Simulation summary

Compound  Symmetry  System  Functional  Remark  Result  observed
B2 AuZn  Pm-3m  -  PBEsol  -  cell parameter a 3.128 Å; crystallographic density Dx 14.23 g/cm^3; nearest-neighbor distance averaged over all atoms 2.709 Å  a = 3.147 Å (diffraction)
CdZn5O6  Pmm2  -  PBE  -  computed band gap Eg 0.36 eV  -
Ba2PbTi3O9  P-3m1  -  MACE-MPA-0+D3(BJ) (machine-learned potential)  -  Hill-averaged shear modulus GH 103.8 GPa; Young's modulus (Voigt–Reuss–Hill average) 261.1 GPa; elastic tensor component C11 326.0 GPa; elastic tensor component C12 111.1 GPa; elastic tensor component C13 101.7 GPa; elastic tensor component C33 334.8 GPa  -
L10 NiPt  P4/mmm  -  SevenNet-0 (machine-learned potential)  -  Hill-averaged shear modulus GH 70.92 GPa; Young's modulus (Voigt–Reuss–Hill average) 193.5 GPa; elastic tensor component C11 371.5 GPa; elastic tensor component C12 126.2 GPa; elastic tensor component C13 213.0 GPa; elastic tensor component C33 292.5 GPa  -
FeCo  Pm-3m  at the lattice parameters of BeCo  MACE-MPA-0 (machine-learned potential)  -  vL (polycrystal) 7.617 km/s; transverse elastic wave velocity in the polycrystal 4.037 km/s; Debye temperature from elastic constants 654.2 K  -
TaVN2  P-6m2  +2% biaxial strain parallel to (0001), zero out-of-plane strain  r2SCAN  -  nearest-neighbor distance averaged over all atoms 2.156 Å; distance from vanadium to the closest atom in its first coordination shell 2.135 Å; maximum first-shell bond length around vanadium 2.135 Å  -
CoAl3  Pm-3m  uniaxial [111] strain of +1.5%  MEAM (force field)  -  E_strained − E_unstrained 1.647 meV per atom; uniaxial stress (tension positive) 2.547 GPa  -
RbCuMnN2  P-4m2  -  WC  -  D(E) averaged from about 0.2 eV below to about 0.2 eV above EF 0.400 states/eV per atom; spin polarisation of the electronic states near the Fermi level 88.75 %; maximum local spin moment 2.642 μ_B  -
NbP  P63mc  -  WC  -  computed band gap Eg 0.00 eV  NbP (non-centrosymmetric tetragonal, I41md): band gap 0 eV (metallic, no gap)
Pb3LaTa3O12  R3m  uniaxial [0001] strain of -1%  PBEsol  -  direction-averaged hole mass mh (harmonic mean) 0.838 m₀; E_strained − E_unstrained 0.754 meV per atom; uniaxial stress (tension positive) -1.697 GPa  -
LaYTa2O8  P2  -  MACE-MPA-0 (machine-learned potential)  without LO-TO splitting  maximum zone-center phonon frequency (no LO-TO splitting) 763 cm-1  -
In2GaAlO6  R3  -  SevenNet-l3i5 (machine-learned potential)  -  incompressibility 180 GPa  -